DFT results

VASP (LDA) predicts that Ga-doped Ge wafer (1×10¹⁷ at./cm³) with a 30 nm P-doped surface layer (4×10²⁰ at./cm³) after thermal processing at 800 °C for 10 sec has an active surface doping concentration of 7.38 10¹⁹ cm⁻³.
r²SCAN gives barium hexafluoroplatinate (space group R-3, No. 148) a theoretical density of 6.52 g cm⁻³, a signed distance to the hull of all other phases (positive above) of -207 meV per atom and a cohesive energy of the solid of 4.30 eV/atom.
r²SCAN gives Zr2Al3 (space group Fdd2) a theoretical density of 4.70 g cm⁻³, a signed distance to the hull of all other phases (positive above) of 8 meV per atom, a cohesive energy of the solid of 5.00 eV/atom and a total density of states (TDOS) at EF of 0.49 per eV per atom. Experimentally, it has a density of 4.7 g/cm³ (X-ray density).
PET-MAD, on structures that it relaxed and DFT didn't gives the (11-21) face of YAgPb (space group P-62m, No. 189) (remark: on the YPb side of (11−21), nearest to Y) a MLIP energy of adjacent coadsorbed N2 fragments (MLIP-relaxed structures) of -1.13 eV.
r²SCAN predicts that the (001) face of DyMnSi (space group Pnma, No. 62) has an E_vac − EF of 2.90 eV.
r²SCAN+rVV10 predicts that TlGeI3 (space group Pnma, No. 62) has a cell volume per atom of 35.9 Å3/atom.
VASP (PBEsol with hybrid band edges) predicts that SnO doped to 10^17.5 cm⁻³ with thallium and grown at 300 °C with the anion chemical potential a fraction 1 of the way from the anion-poor to the anion-rich limit (remark: in holes, at the solubility limit) has a log10 doping limit (cm⁻³) of 18.26.
r²SCAN gives lanthanum metaborate (space group Pca21, No. 29) a cell volume per atom of 8.9 Å3/atom. Measurements on LaB3O6 (C2/c) find a volume of 10.60 Å³/atom (diffraction).